{"formula": "Cu2CdGeSe2Te2", "sg": "Fmm2", "xc": "LDA", "remark": "doubtful: it includes the strain energy of another functional's geometry", "enthalpy of formation [eV/atom]": -0.1}
{"formula": "Sc3Pd2Ga4", "sg": "P-6", "xc": "r2SCAN", "density of electronic states g(E) within roughly 0.2 eV on either side of the Fermi level [states/eV per atom]": 0.346}
{"formula": "MgCdHg2Se4", "sg": "Amm2", "xc": "PBEsol", "energy per atom referenced to the I-42m atomic arrangement [meV per atom]": 0.136}
{"formula": "ScTiPbN", "sg": "P-3m1", "case": "ordered P-3m1 structure with 17% unlike-atom pairs", "xc": "HSE06", "remark": "doubtful: it includes the strain energy of another functional's geometry", "enthalpy of formation [eV/atom]": -1.1}
{"formula": "TaAuGa2", "sg": "P4/mmm", "xc": "HSE06", "enthalpy of formation [eV/atom]": -0.2}
{"formula": "bismuth telluride (Bi2Te3)", "sg": "C2/m", "xc": "r2SCAN+D3(BJ)", "enthalpy of formation [eV/atom]": -0.3, "measured": "Bi2Te3 (R-3m): formation enthalpy -79.21 kJ/mol (powder, 298 K, EMF of concentration cells)"}
{"formula": "Ti3Rh2Cu2Al", "sg": "Pmm2", "case": "(001) biaxial strain, ε = +2.4%", "xc": "r2SCAN", "maximum distance from Ti to its first-shell neighbors [Å]": 3.171, "ε⊥ (normal to the (001) plane) [%]": -3.495}
{"formula": "rock-salt LaN", "sg": "Fm-3m", "case": "at 9 GPa", "xc": "HSE06", "remark": "doubtful: the result may have an error that comes from the set-up or the analysis", "calculated direct band gap [eV]": 0.469}
{"formula": "Pb2ZnO2Cl2", "sg": "C2/m", "case": "+1.5% biaxial strain in the (001) plane", "xc": "r2SCAN+rVV10", "calculated direct band gap [eV]": 2.928}
{"formula": "beta-molybdenum monoboride", "sg": "Cmcm", "case": "+0.8% uniaxial strain parallel to [010]", "xc": "r2SCAN+D3(BJ)-ATM", "energy difference ΔE with respect to the unstrained lattice [meV per atom]": 0.897, "uniaxial normal stress (compression negative) [GPa]": 3.388}
{"formula": "Hf2PtS6", "sg": "P-3m1", "xc": "DD-RSH-CAM", "calculated Eg [eV]": 1.4}
{"formula": "PtCu3Al3", "sg": "R3m", "xc": "SevenNet-l3i5 (machine-learned potential)", "shear modulus (VRH average) [GPa]": 43.00, "Young's modulus (Voigt–Reuss–Hill average) [GPa]": 116.6, "c11 [GPa]": 191.9, "c12 [GPa]": 116.1, "c13 [GPa]": 91.98, "c33 [GPa]": 223.8}